DFT results

Crystal, Symmetry, System, experiment, Method, Remark, Result
rhombohedral GeSe, -, "(112̄0) facet, 3.9 Å thin film", -, DFT (PBEsol), -, surface energy γ 0.3 J/m2
MnNiTe₂, P3̄m1, "(101̄0) facet, 7.0 Å thin film", -, WC, -, workfunction 4.6 eV
body-centered cubic Mo, -, "(1 1 0) facet, 11.2 Å thin film", work function 4.95 eV ((110) face), PW91, -, workfunction 4.5 eV
SnS2, Fd-3m, "(001) surface, 7.9 Å film", -, DFT (PBE), -, mean nearest-neighbour distance 2.537 Å; slab thickness d between the centres of the outermost atoms 5.754 Å; min. internuclear distance 2.487 Å
PbI2, P63mc, "sheet, 2 layers", -, HSE06@PBE, -, E_vac − E_VBM 6.7 eV
Co₃Pt₂Cu₃, P4̄m2, -, -, MACE-MPA-0 (machine-learned potential), -, polycrystalline shear modulus in the Voigt-Reuss-Hill approximation 71.08 GPa; Young's modulus E in the Hill approximation 187.6 GPa; elastic stiffness constant C11 222.3 GPa; elastic stiffness constant C12 144.6 GPa; elastic stiffness constant C13 146.5 GPa; elastic stiffness constant C33 241.3 GPa
Hf₂TiC₃, Immm, "(0 1 0) facet, 9.0 Å thin film", -, r2SCAN meta-GGA, doubtful: it includes the strain energy of another functional's geometry, surface energy γ 1.8 J/m2
CdO, -, "thin (001)-oriented layer, ca. 12 Å thick, outermost cadmium exchanged for zinc", -, DFT (PBEsol), -, computed E_gap 0.0 eV
Ga₄Al₃As₇, Cm, "neutral aluminum vacancy (V_Al) (site 1 of 3), 28-atom supercell, referenced to the pure elements", -, DFT-LDA, -, ΔEf 3.8 eV
face-centered cubic Zr, -, "(1 1 1) facet, 7.7 Å thin film", Zr (P63/mmc): work function 4 eV (approximate mid-value of reported values), DFT (PBEsol), -, workfunction 4.4 eV
Ge₃SnSi₂N₈, Pm, -, -, PBEsol+D3, -, conduction-band effective mass 0.32 m_e
NiPS₄, C2/m, "2D slab, thickness of 2 layers", -, HSE06 hybrid DFT, -, net magnetization 0.2 Bohr magnetons per atom
ordered SnS₀.₆Se₁.₄, P3m1, -, -, rev-vdW-DF2, -, a 3.812 Å
AlN, F-43m, -, "band gap 5.34 eV (zinc blende, indirect)", r2SCAN+D3(BJ)-ATM, -, computed largest gap near EF 3.946 eV; computed ε(lowest unoccupied) − ε(highest occupied) 3.946 eV
TaMo₂SnSe₄S₄, P3m1, -, -, DFT-LDA, -, N(E) within ~0.4 eV of EF 0.322 states/eV per atom; excess enthalpy over a mechanical mixture of P6̄m2 TaMo₂SnS₈ and P6̄m2 TaMo₂SnSe₈ 2.278 meV per atom
Na₂NbSbO₆, R3, -, -, DFT (PBE), -, mean atomic volume 14 Å^3/atom
ordered Sn₀.₂Si₀.₃Ge₀.₅, Cm, "phosphorus on the germanium site (P_Ge) (site 2 of 5), 1/15 substitution", -, DFT-LDA, doubtful: it includes the strain energy of another functional's geometry, substitution energy 0.5 eV
Hf2ZrNi3Al3, Amm2, -, -, DFT (PBEsol), -, N(E) within ~0.4 eV of EF 0.509 states/eV per atom; excess enthalpy over a mechanical mixture of P6̄2m ZrNiAl and P6̄2m HfNiAl 0.215 meV per atom
InGaPSb, P3m1, -, -, SevenNet-l3i5 (machine-learned potential), -, mean atomic volume 28 Å^3/atom
ZnIn₂, I4/mcm, "(1 0 1) facet, 6.3 Å thin film", -, MACE-MPA-0 (machine-learned potential), -, surface energy γ 0.4 J/m2
AlCu, R3̄m, "(101̄0) facet, 6.4 Å thin film", -, DFT (PBEsol), -, workfunction 4.4 eV
hexagonal GaTe, P63/mmc, "sheet, 4 layers", -, vdW-DF-cx, -, CBM depth below vacuum 4.4 eV
ZnCdTi₂O₆, R3, "neutral zinc vacancy (V_Zn), 40-atom supercell, referenced to the pure elements", -, r2SCAN meta-GGA, -, ΔEf 6.4 eV
hcp Fe, -, "(0001) facet, 5.7 Å thin film", "Fe (bcc, Im-3m): work function 4.6 eV", DFT-LDA, doubtful, workfunction 5.5 eV